Crystal & Symmetry & Case & Theory & Remark & Result & experiment \\
\hline
211 MAX phase Ta₂AlC & - & - & HISS & - & density of electronic states g(E) within roughly 0.2 eV on either side of the Fermi level 0.270 states/eV per atom & - \\
LaNi₂Si₂ & I4/mmm, tetragonal & using the ScNi₂Si₂ cell parameters & GGA-PBEsol & - & average nearest-neighbor distance 2.364 Å; average La-site bond length (16 nearest neighbors) 2.983 Å & - \\
Sc2CoAg & P4/mmm & - & r2SCAN+SOC & - & calculated E_gap 0.00 eV & - \\
HfMnFeP2 & F222 & - & HSE & - & V/N 12.5 Å3/atom & - \\
LaFe₂SbAs & Cmcm, orthorhombic & - & HISS & doubtful: the cell isn't fully relaxed & total magnetic moment per atom 1.33 μB per atom & - \\
WO3 & P-421m & -2.25% biaxial strain in the (100) plane, other dimensions held & GGA-PBEsol & without LO-TO splitting & highest Γ-point phonon frequency 1037 cm^-1 & - \\
VPt₂ & Cmcm, orthorhombic & - & GGA-PBEsol & - & formation energy -0.52 eV atom⁻¹ & VPt2 (Immm): formation enthalpy = -0.3856 eV/atom (direct synthesis calorimetry at 1473 K) \\
Pt₂Cu₃ & R3̄m, rhombohedral & -1.2% (0001) biaxial strain & MEAM (force field) & - & energy relative to the unstrained structure 3.972 meV/atom; average in-plane stress (σxx + σyy)/2 (tensile > 0) -4.061 GPa & - \\
PbB2GeO6 & R-3 & - & r2SCAN+rVV10 & - & calculated minimum direct band gap 5.051 eV & - \\
Li₂CdI₄ & Cmmm, orthorhombic & - & optB88-vdW & - & V/N 31.2 Å3/atom & - \\
WTi₂VC₄ & Pmm2, orthorhombic & using the WMo₂VC₄ cell parameters & HSE & - & density of electronic states g(E) within roughly 0.2 eV on either side of the Fermi level 0.534 states/eV per atom & - \\
Ta₂Cu & I4/mmm, tetragonal & using the Ta₂Pt cell parameters & GGA-PBEsol & without LO-TO splitting & highest Γ-point phonon frequency 180 cm^-1 & - \\
rhombohedral Sb & R-3m & - & vdW-DF & - & calculated E_gap 0.00 eV & Sb (amorphous): band gap = 0.1 eV \\
HfPbSe₃Te & P3m1, trigonal & - & vdW-DF3-opt1 & - & V/N 27.1 Å3/atom & - \\
NiAs-type magnesium selenide & - & - & GGA-PBEsol & - & elastic stiffness coefficient c33 141.3 GPa; elastic stiffness coefficient c44 29.90 GPa; Poisson's ratio from the Hill-averaged bulk and shear moduli 0.269; longitudinal wave speed cL in a polycrystal 5.138 km s⁻¹; vt (polycrystal) 2.887 km s⁻¹; Debye temperature from elastic constants 350.6 K & - \\
AlBP₂ & P3m1, trigonal & P = 10 GPa & LC-ωPBE & doubtful: the step to a band edge, which was taken from another method's bands, may not hold here & calculated E_gap 5.19 eV & - \\